Computed values

intermetallic CoPd2NiAl4 (space group I4mm, #107) | PBEsol | net spin moment 0.06 μ_B/atom
calcium titanium oxide CaTi4O8 (space group R-3m, #166) | PBEsol | formation energy per atom -3.09 eV per atom
GeSi2O6 (space group C222), +3% uniaxial strain along [010] | rigid-ion Morse (force field) | V/N 15.0 Å³ per atom
ordered InGa0.5Al1.5PN2 (space group P1, #1) | PBE | maximum first-shell bond length around gallium 2.304 angstrom
lithium calcium gallium phosphide LiCaGaP2 (space group I-4m2, #119) | PET-OMat-S (machine-learned potential) | V/N 18.7 Å³ per atom
Sc3InN4 (space group P21/m), -1.5% uniaxial strain along [100] | SCAN | CBM effective mass 0.48 m_0
InP3O9 (space group Cc), +1.6% biaxial strain in the (001) plane, other dimensions held | SevenNet-0 (machine-learned potential) | energy relative to the unstrained structure 2.779 meV atom⁻¹ | mean in-plane stress (negative in compression) 1.958 GPa
In4P3As (space group Cm) | PBEsol | harmonic mean of the directional hole effective masses 0.089 m_0
B2 PdAl, -0.5% biaxial strain in the (110) plane | MEAM (force field) | V/N 13.2 Å³ per atom
GaAlO3 (space group R3c), -3% biaxial strain in the (0001) plane | PBE | calculated energy gap 4.03 eV [experimental value: GaAlO3 (alloy, R-3c): band gap 6.45 eV (film, XPS energy-loss onset)]
In2GaAl2N5 (space group R3m) | PBEsol | CBM effective mass 0.13 m_0
sodium cobalt tin oxide Na2CoSnO4 (space group Pc, #7) | PBE+U | highest spin moment of any atom 2.680 Bohr magnetons